First-principles data

* A15 IrMo<sub>3</sub>: GGA-PBEsol density of states N(E) averaged over approximately E<sub>F</sub> ± 0.4 eV 1.080 states/eV per atom
* Al<sub>5</sub>Ag<sub>4</sub>(100) slab (I4/mmm, No. 139), 12.8 Å thick film: HSE (remark: doubtful: it includes the strain energy of another functional's geometry) E<sub>surf</sub> 0.8 J/m2
* SrYCuS3 (P21/m), (010) surface, 5.8 Å film: r²SCAN calculated direct band gap 1.409 eV
* Sn<sub>2</sub>VMnSe<sub>8</sub> (P-1, No. 2): BEEF-vdW (remark: not the ground state; doubtful: it relaxed to a cell whose proportions differ from the given one's by over 8%) cell volume per atom 26 Å³/atom
* PtSeTe (P-3m1, No. 164), Bi dopant on a Te site, 12.5% Bi substitution: r2SCAN+D3(BJ) density of states N(E) averaged over approximately E<sub>F</sub> ± 0.4 eV 0.271 states/eV per atom
* Al<sub>4</sub>CuRu<sub>3</sub> (P4/mmm, No. 123): PET-MAD-S 1.6 (machine-learned potential) c<sub>44</sub> 128.0 GPa, Poisson's ratio from the Hill-averaged bulk and shear moduli 0.251
* Zr4TaC4 (I4/m), (100) surface, 10.9 Å film: HSE vacuum work function 3.2 eV
* CrW<sub>2</sub>V<sub>5</sub> (I4/mmm, No. 139), Mo dopant on a Cr site, 1 in every 4 substituted: r²SCAN density of states N(E) averaged over approximately E<sub>F</sub> ± 0.4 eV 1.105 states/eV per atom
* Ti<sub>6</sub>Rb<sub>2</sub>O<sub>13</sub> (C2/m, No. 12), neutral vacancy on the Ti sublattice (site 2 of 3), 42-atom simulation cell: RS-DDH calculated HOMO-LUMO energy gap ΔE<sub>HL</sub> 2.010 eV, total magnetic moment per cell 4 μB, largest single-site spin moment (m<sub>max</sub>) 1.403 μB
* CuClI(100) slab (P-1, No. 2), 12.0 Å thick film: DFT-LDA (remark: doubtful: it includes the strain energy of another functional's geometry) E<sub>surf</sub> 0.3 J/m2
* Zn<sub>3</sub>FeSc<sub>4</sub>(110) slab (P4/mmm, No. 123), 11.3 Å thick film: HSE (remark: doubtful: it includes the strain energy of another functional's geometry) E<sub>surf</sub> 1.2 J/m2
* HfS2 (R-3m): r2SCAN+D3(BJ) cell volume per atom 23 Å³/atom
* Lu2O2S (P-3m1), N substituting for O, 1 in 12: PBE0 calculated largest energy gap near the Fermi level 2.478 eV, calculated HOMO-LUMO energy gap ΔE<sub>HL</sub> 2.143 eV, total magnetic moment per cell 1 μB, largest single-site spin moment (m<sub>max</sub>) 0.517 μB; vs expt.: undoped Lu2O2S (P-3m1): band gap = 4.48 eV (powder, diffuse reflectance)
* AlZn<sub>4</sub>Au<sub>5</sub> (P4/mmm, No. 123): HSE (remark: doubtful: it includes the strain energy of another functional's geometry) formation enthalpy -0.3 eV atom⁻¹
* RbLiZnTe2 (I-4m2): GGA-PBEsol (remark: doubtful: it relaxed to a cell whose proportions differ from the given one's by over 8%) average electron effective mass 0.16 m₀
* La<sub>2</sub>NBi(100) slab (P4/nmm, No. 129), 4.8 Å thick film: BEEF-vdW electron affinity 2.9 eV